Formula	Theory	Volume per atom [Å3/atom]	observed
A15 SnZr₃	r2SCAN meta-GGA	22.4	volume = 22.31 Å³/atom (diffraction)